We ran GW (G0W0@PBE) on TiSi2C3 (space group P3m1) and found that its calculated band gap is 1.63 eV.

When AgBr (space group Fm-3m) (keeping the AgCl lattice) is calculated with DFT (PBEsol), the calculated band gap is 0.54 eV. Experiment gives unstrained AgBr (rock-salt, Fm-3m) a band gap of 2.7 eV.

We ran GW (G0W0@PBEsol) on antifluorite Li2O (-1.2% (111) biaxial strain) and found that its calculated band gap is 7.40 eV. As measured, unstrained Li2O (Fm-3m) has a band gap of 8.0 eV.

We ran DFT (PBE) on TiInN2 (space group P4/mmm) (1/1 SL) and found that its calculated band gap is 0.00 eV.

We ran HSE06@PBE on zinc-blende ZnS (space group F-43m) (shear strain of +6.75% between the [001] and [110] directions) and found that its calculated band gap is 3.15 eV. Experiment gives unstrained ZnS (zinc-blende, F-43m) a band gap of 3.67 eV (298 K, direct, optical absorption).

When AuCu3-type YIn3 (space group Pm-3m) (-3% biaxial strain in the (001) plane) is calculated with DFT (PBEsol), the calculated band gap is 0.00 eV. Experiment gives unstrained YIn3 (Pm-3m) a band gap of 0 eV (a metal, no gap).

When BaS3 (space group P-421m) ((110) biaxial strain, ε_∥ = -3%, ε_⊥ = 0) is calculated with HSE06@PBE, the calculated band gap is 2.30 eV. Measurements on BaS3 (P-421m) find a band gap of 2.51 eV (nanostructure, diffuse reflectance).

We ran optB88-vdW on Cu3Au-type Pt3Sn (pressure: 6 GPa) and found that its calculated band gap is 0.00 eV.

When AlB2N3 (space group I-4m2) (+0.5% biaxial strain in the (100) plane) is calculated with HSE06@PBE, the calculated band gap is 4.49 eV.

We ran WC on CsAu3S2 (space group P-3m1) and found that its calculated band gap is 1.77 eV.

We ran HSE06@PBE on zinc-blende GaP (space group F-43m) (+1.6% biaxial strain in the (001) plane, other dimensions held) and found that its calculated band gap is 2.12 eV. Measurements on unstrained GaP (zincblende, F-43m) find a band gap of 2.25 eV (indirect).

When vacancy-ordered double perovskite Cs2SnCl6 (pressure: 3 GPa) is calculated with HSE06@PBE, the calculated band gap is 3.68 eV. When Cs2SnCl6 (Fm-3m) at ambient pressure is measured, the optical gap is 4.39 eV (powder, UV-vis absorption edge).